copper bromide (CuBr) (P6_3/mmc) / DFT (LDA) (remark: doubtful: it includes the strain energy of another functional's geometry) / formation energy -0.38 eV/atom; vs observed: CuBr (sphalerite, F-43m): formation enthalpy -104.6 kJ/mol, or -0.5421 eV/atom
Zr8CN7 (C2/m) / optB88-vdW (remark: doubtful: it includes the strain energy of another functional's geometry) / formation energy -1.92 eV/atom
zirconium titanium nitride (ZrTiN2) (P-6m2) / DFT-PBE / formation energy -1.61 eV/atom
magnesium mercury nitride (MgHg2N2) (P-3m1) / PBE+D3 (remark: doubtful: it includes the strain energy of another functional's geometry) / formation energy 0.58 eV/atom
VPt3SSe7 (P3m1) / PET-OMat-S (machine-learned potential) (remark: doubtful: it includes the strain energy of another functional's geometry) / formation energy -0.44 eV/atom
barium zirconium tin oxide (Ba2ZrSnO6) (P4/mmm) / DFT (LDA) / formation energy -3.23 eV/atom
CsCrMo2O8 (P-3m1) / PBE+U / formation energy -2.23 eV/atom
A15 V3Si (Pm-3n) / DFT-PBEsol (remark: doubtful: it includes the strain energy of another functional's geometry) / formation energy -0.50 eV/atom; vs observed: formation enthalpy -185.6 kJ/mol (powder, calorimetry)
A15 V3Al / PET-OMAD-S (machine-learned potential) / formation energy -0.12 eV/atom
lead tin selenide (Pb4SnSe5) (I4/mmm) / LAK (remark: doubtful: it includes the strain energy of another functional's geometry) / formation energy -0.58 eV/atom
LiBSe2 (P3m1) / DFT-r2SCAN (remark: doubtful: it includes the strain energy of another functional's geometry) / formation energy -0.38 eV/atom
AuSbS2 (P4mm) / PBE+D3(BJ) (remark: doubtful) / formation energy -0.07 eV/atom
SnGeSi (Imm2) / SCAN (remark: doubtful: it includes the strain energy of another functional's geometry) / formation energy 0.12 eV/atom
Pb2Hg2Se3Te (Pm) / MACE-MPA-0 (machine-learned potential) / formation energy -0.33 eV/atom
GaAl3As3Sb (Ima2) / PBE+D3(BJ) / formation energy -0.30 eV/atom
MgZn2SSe2 (P-3m1) / DFT (LDA) / formation energy -0.74 eV/atom
hafnium zirconium fluoride (HfZrF8) (C222) / PET-MAD-S 1.6+D3(BJ) (machine-learned potential) / formation energy -4.01 eV/atom
barium yttrium silver oxide (BaYAg2O5) (P4/mmm) / DFT-PBE / formation energy -1.55 eV/atom
lutetium scandium tantalum oxide (LuScTa2O8) (P2) / DFT-PBE (remark: doubtful: it includes the strain energy of another functional's geometry) / formation energy -3.26 eV/atom
niobium tungsten rhenium sulfide (NbW2ReS8) (Pmm2) / DFT (LDA) (remark: doubtful: it includes the strain energy of another functional's geometry) / formation energy -1.06 eV/atom
Os2MgZn4Ga intermetallic (R-3m) / DFT-PBE / formation energy 0.20 eV/atom
tungsten zirconium silicide (WZrSi2) (Pmc2_1) / MACE-MPA-0 (machine-learned potential) / formation energy -0.37 eV/atom
VMo3S6Se2 (Pm) / vdW-DF-cx (remark: doubtful: it includes the strain energy of another functional's geometry) / formation energy -1.02 eV/atom
As2Te2S (R3m) / DFT (LDA) (remark: doubtful: it includes the strain energy of another functional's geometry) / formation energy -0.05 eV/atom
BaBSiH (P3m1) / PET-OMat-S (machine-learned potential) / formation energy -0.11 eV/atom
sodium scandium fluoride (Na3ScF6) (Fm-3m) / SevenNet-0 (machine-learned potential) / formation energy -3.15 eV/atom
IrCu3 intermetallic (Cmmm) / DFT-r2SCAN (remark: doubtful: it includes the strain energy of another functional's geometry) / formation energy 0.13 eV/atom
titanium niobium aluminum carbide (TiNbAlC) (P-6m2) / DFT-PBEsol / formation energy -0.70 eV/atom
strontium gold silicide (SrAuSi3) (I4mm) / PET-MAD-S 1.6 (machine-learned potential) / formation energy -0.36 eV/atom
Nb2VCN2 (I4mm) / DFT-PBEsol / formation energy -0.97 eV/atom
GeBiSbS4 (R3m) / DFT (LDA) / formation energy -0.31 eV/atom
CaMg2Bi2 intermetallic (P-3m1) / DFT-PBEsol / formation energy -0.58 eV/atom